At the r²SCAN shifted to the HSE06 gap + SOC level, BiBr2F (Immm, #71) shows a refractive index at 589 nm (along a) of 2.79, a refractive index at 589 nm (along b) of 1.96 and a refractive index at 589 nm (along c) of 2.60.
At the r²SCAN+U shifted to the HSE06 gap level, Na3Sc3MoO8 (C2/m, #12) shows a refractive index at 589 nm (nearly perpendicular to the ab plane) of 1.88, a refractive index at 589 nm (at 7° from a) of 2.07 and a refractive index at 589 nm (along b) of 2.10.
According to r²SCAN+U shifted to the HSE06 gap, K3Cr(OH)6 (R-3c, #167) has a refractive index at 589 nm (across c) of 1.60 and a refractive index at 589 nm (along c) of 1.65.
According to r²SCAN shifted to the HSE06 gap, Rb3Mn2H9 (R-3c, #167) has a refractive index at 589 nm (across c) of 1.82 and a refractive index at 589 nm (along c) of 2.44.
At the r²SCAN+U shifted to the HSE06 gap level, Mn3CrO6 (R-3) shows a refractive index at 589 nm (across c) of 2.84 and a refractive index at 589 nm (along c) of 3.12.
At the r²SCAN shifted to the HSE06 gap level, Ba4Ru2WO12 (R3m) shows a refractive index at 589 nm (across c) of 3.01 and a refractive index at 589 nm (along c) of 2.90.
According to r²SCAN shifted to the HSE06 gap, Ba2NiH6 (Cmce) has a refractive index at 589 nm (along a) of 2.10, a refractive index at 589 nm (along b) of 2.65 and a refractive index at 589 nm (along c) of 2.65.
At the r²SCAN+rVV10 shifted to the HSE06 gap level, C7H16AgN3O4 (P-1) shows a refractive index at 589 nm (at 24° from b) of 1.64, a refractive index at 589 nm (at 40° from a) of 1.72 and a refractive index at 589 nm (at 48° from c) of 1.74.
According to r²SCAN+rVV10 shifted to the HSE06 gap, Ba5Ga4Te4S7 (Imm2) has a refractive index at 589 nm (along a) of 2.87, a refractive index at 589 nm (along b) of 2.62 and a refractive index at 589 nm (along c) of 2.49.
According to r²SCAN shifted to the HSE06 gap, La7VO7Se5 (Cmcm, #63) has a refractive index at 589 nm (along a) of 2.46, a refractive index at 589 nm (along b) of 2.32 and a refractive index at 589 nm (along c) of 2.35.
According to r²SCAN shifted to the HSE06 gap, Sr3GaN3 (Pnma, #62) has a refractive index at 589 nm (along a) of 2.64, a refractive index at 589 nm (along b) of 2.92 and a refractive index at 589 nm (along c) of 2.69.
Experiment gives FeBO3 (R-3c) a refractive index of 2.101 (single crystal, at 1150 nm, in the basal plane, spectroscopic ellipsometry). At the r²SCAN+U shifted to the HSE06 gap level, FeBO3 (P21/c, #14) shows a refractive index at 589 nm (at 4° from c) of 1.84, a refractive index at 589 nm (nearly perpendicular to the bc plane) of 1.99 and a refractive index at 589 nm (along b) of 2.03.
According to r²SCAN+rVV10 shifted to the HSE06 gap, Na3DyBi2Se6 (C2/m, #12) has a refractive index at 589 nm (perpendicular to the ab plane) of 2.98, a refractive index at 589 nm (along a) of 3.35 and a refractive index at 589 nm (along b) of 3.36.
At the r²SCAN+U shifted to the HSE06 gap level, TiNbF6 (I4/mmm, #139) shows a refractive index at 589 nm (across c) of 3.23 and a refractive index at 589 nm (along c) of 4.39.
At the r²SCAN+rVV10 shifted to the HSE06 gap level, RbY2AgS4 (Cmcm) shows a refractive index at 589 nm (along a) of 2.50, a refractive index at 589 nm (along b) of 2.42 and a refractive index at 589 nm (along c) of 2.52.
According to r²SCAN+rVV10 shifted to the HSE06 gap, Rb2BaPb2S4 (C2/m) has a refractive index at 589 nm (at 56° from c) of 2.50, a refractive index at 589 nm (at 27° from a) of 2.67 and a refractive index at 589 nm (along b) of 2.84.
At the r²SCAN shifted to the HSE06 gap + SOC level, Rb2Pb3Br8 (C2/m, #12) shows a refractive index at 589 nm (at 7° from a) of 2.03, a refractive index at 589 nm (nearly perpendicular to the ab plane) of 2.05 and a refractive index at 589 nm (along b) of 2.06.
According to r²SCAN+rVV10 shifted to the HSE06 gap, C8H10MnN12 (P-1, #2) has a refractive index at 589 nm (nearly perpendicular to the bc plane) of 1.54, a refractive index at 589 nm (at 34° from c) of 1.81 and a refractive index at 589 nm (at 23° from b) of 2.26.
At the r²SCAN+U shifted to the HSE06 gap level, In2CrVO6 (R3, #146) shows a refractive index at 589 nm (across c) of 2.23 and a refractive index at 589 nm (along c) of 2.18.
According to r²SCAN+U shifted to the HSE06 gap, Ca2CoPdO5 (Cmc21, #36) has a refractive index at 589 nm (along a) of 2.95, a refractive index at 589 nm (along b) of 3.48 and a refractive index at 589 nm (along c) of 2.57.
At the r²SCAN+U shifted to the HSE06 gap level, MgCo3MnO8 (C2, #5) shows a refractive index at 589 nm (perpendicular to the ab plane) of 2.26, a refractive index at 589 nm (at 5° from b) of 2.73 and a refractive index at 589 nm (at 5° from a) of 2.80.
According to r²SCAN+U shifted to the HSE06 gap, Co3(P2O7)2 (P21/c) has a refractive index at 589 nm (at 3° from a) of 1.53, a refractive index at 589 nm (along b) of 1.84 and a refractive index at 589 nm (nearly perpendicular to the ab plane) of 1.95.
At the r²SCAN shifted to the HSE06 gap + SOC level, PbBiF5 (P1, #1) shows a refractive index at 589 nm (at 54° from a) of 1.89, a refractive index at 589 nm (at 20° from b) of 1.90 and a refractive index at 589 nm (at 5° from c) of 1.93.
According to r²SCAN shifted to the HSE06 gap, Rb3BaMg2F9 (P-3m1) has a refractive index at 589 nm (across c) of 1.45 and a refractive index at 589 nm (along c) of 1.46.